According to CAM-B3LYP, CuAg3Mo2Te8 [F222] has a theoretical smallest valence-to-conduction band gap at the same k-point of 2.868 eV.
At the HSE06 hybrid DFT level, Pb5ZnSe6 [C2/m] (+3% uniaxial strain along [001], other dimensions held) shows a theoretical smallest valence-to-conduction band gap at the same k-point of 1.224 eV.
According to r²SCAN+D3(BJ), C<sub>28</sub>H<sub>10</sub>F<sub>8</sub>Se<sub>4</sub> [P2<sub>1</sub>/c] (on the lattice of C28H10F8S4) has a theoretical smallest valence-to-conduction band gap at the same k-point of 1.647 eV.
According to PBE0, B<sub>7</sub>N<sub>3</sub>P<sub>3</sub>As [Imm2] has a theoretical smallest valence-to-conduction band gap at the same k-point of 1.875 eV.
At the HSE06 hybrid DFT level, MgAsP [C222] (+0.75% shear strain between [001] and [010]) shows a theoretical smallest valence-to-conduction band gap at the same k-point of 1.758 eV, a median photon energy of the optical transitions of 4.961 eV, a strain-induced change in total energy of 0.122 meV per atom and a shear stress σ<sub>s</sub> of 0.228 GPa.
At the SCAN0 level, Ag<sub>2</sub>ZnSiS<sub>4</sub> [Pc] (+1.5% uniaxial strain along [010]) shows a theoretical smallest valence-to-conduction band gap at the same k-point of 3.985 eV. In experiments on unstrained Ag2ZnSiS4 (monoclinic, Pc), the band gap is 3.28 eV (direct).
According to PBEsol+D3, C<sub>10</sub>H<sub>12</sub>N<sub>4</sub>O<sub>5</sub>Se [P1] has a theoretical smallest valence-to-conduction band gap at the same k-point of 3.124 eV.
At the HSE06 hybrid DFT level, Sr3MoO6 [P21/c] (+2% biaxial strain in the (100) plane) shows a theoretical smallest valence-to-conduction band gap at the same k-point of 3.823 eV.
At the HSE06 hybrid DFT level, GaAlSe2 [I4/mcm] (+1.5% biaxial strain in the (001) plane) shows a theoretical smallest valence-to-conduction band gap at the same k-point of 0.765 eV, a strain-induced change in total energy of 1.877 meV per atom and an average in-plane stress (σ<sub>xx</sub> + σ<sub>yy</sub>)/2 (tensile > 0) of 0.866 GPa.
At the HSE06+D3 level, disilicon hexabromide [R-3] shows a theoretical smallest valence-to-conduction band gap at the same k-point of 5.363 eV.
At the rVV10 level, CdSn3O4 [I4mm] shows a theoretical smallest valence-to-conduction band gap at the same k-point of 1.343 eV.
At the r²SCAN+D3(BJ) level, C<sub>4</sub>H<sub>4</sub>I<sub>2</sub>ZnN<sub>2</sub> [C2/c] (on the lattice of C4H4I2HgN2) shows a theoretical smallest valence-to-conduction band gap at the same k-point of 1.889 eV.
At the r2SCAN meta-GGA level, GeSnSTe [R3m] (+1.8% shear strain between [11-20] and [0001]) shows a theoretical smallest valence-to-conduction band gap at the same k-point of 0.517 eV.
At the HSE06 hybrid DFT level, pyrite-type platinic oxide (-2.4% biaxial strain in the (111) plane) shows a theoretical smallest valence-to-conduction band gap at the same k-point of 1.544 eV.
At the mBJ level, BaPb<sub>2</sub>Hf<sub>3</sub>O<sub>9</sub> [Cmmm] shows a theoretical smallest valence-to-conduction band gap at the same k-point of 4.371 eV.
According to r²SCAN+D4, α-perfluoromethane [C2/c] (at 1.5 GPa) has a theoretical smallest valence-to-conduction band gap at the same k-point of 10.67 eV.
At the TASK level, lanthanum yttriate [P2/c] shows a theoretical smallest valence-to-conduction band gap at the same k-point of 5.482 eV.
At the HSE06 hybrid DFT level, alpha-quartz germanium(IV) oxide (+1.5% uniaxial strain along [1-100], other dimensions held) shows a theoretical smallest valence-to-conduction band gap at the same k-point of 5.594 eV. Experiment gives unstrained GeO2 (hexagonal, quartz type, P3121) a band gap of 6.6 eV.
At the HSE06 hybrid DFT level, CoGaO<sub>3</sub> [P6<sub>3</sub>/mmc] shows a theoretical smallest valence-to-conduction band gap at the same k-point of 4.160 eV and a median photon energy of the optical transitions of 7.508 eV.
At the DFT (PBEsol) level, CaCdPH [P6<sub>3</sub>mc] (+1% biaxial strain in the (0001) plane) shows a theoretical smallest valence-to-conduction band gap at the same k-point of 1.300 eV.
According to HSE12s, CaHfN2 [I41/amd] (on the lattice of CaTiN2) has a theoretical smallest valence-to-conduction band gap at the same k-point of 0.732 eV.
According to HSEsol, HfZrSiO<sub>6</sub> [P3m1] has a theoretical smallest valence-to-conduction band gap at the same k-point of 3.804 eV.
According to DD-RSH-CAM, wurtzite gallium monophosphide (at 4 GPa) has a theoretical smallest valence-to-conduction band gap at the same k-point of 2.329 eV. In experiments on GaP (P63mc), the band gap is 2.19 eV (nanostructure, film, 10 K, photoluminescence excitation).
At the HSEsol level, C2Cl2FNS [P212121] (+3.6% biaxial strain in the (001) plane) shows a theoretical smallest valence-to-conduction band gap at the same k-point of 5.165 eV.
At the HSE12s level, BaCa<sub>3</sub>O<sub>4</sub> [Cmmm] (at 4.5 GPa) shows a theoretical smallest valence-to-conduction band gap at the same k-point of 4.517 eV.
At the DFT-LDA level, Cu2ZnSiSe4 [Pmn21] shows a theoretical smallest valence-to-conduction band gap at the same k-point of 0.578 eV. In the lab, it shows a smallest direct gap of 2.35 eV (wurtz-stannite, 300 K).
According to HSE06 hybrid DFT, Al<sub>4</sub>GeSb<sub>2</sub>Se [I-42m] has a theoretical smallest valence-to-conduction band gap at the same k-point of 1.376 eV and a directional harmonic mean hole mass ⟨1/m<sub>h</sub>*⟩⁻¹ of 0.230 m0.
According to HSE06 hybrid DFT, In3Ga5As8 [R3m] (at 4 GPa) has a theoretical smallest valence-to-conduction band gap at the same k-point of 0.901 eV.
At the DD-r²SCANH level, α-tellurium(IV) oxide (+1% uniaxial strain along [001]) shows a theoretical smallest valence-to-conduction band gap at the same k-point of 4.817 eV. In the lab, unstrained TeO2 (alpha-TeO2 (paratellurite), P41212) shows a smallest direct gap of 3.79 eV (powder, diffuse reflectance spectroscopy).
At the HISS level, Ge3Sn2Se2Te3 [C2/m] shows a theoretical smallest valence-to-conduction band gap at the same k-point of 0.214 eV.
At the revM06 level, C<sub>34</sub>H<sub>30</sub>N<sub>4</sub>S<sub>2</sub> [P-1] (at 2 GPa) (remark: doubtful: the step to a band edge, which was taken from another method's bands, may not hold here) shows a theoretical smallest valence-to-conduction band gap at the same k-point of 2.531 eV.
According to HSE06+D3, gallium monosulfide [R-3m] (at 2 GPa) has a theoretical smallest valence-to-conduction band gap at the same k-point of 2.685 eV and a directional harmonic mean hole mass ⟨1/m<sub>h</sub>*⟩⁻¹ of 0.409 m0. Measurements on GaS (3-layer polytype, R-3m) find a band gap of 2.55 eV (film, room-temperature photoluminescence).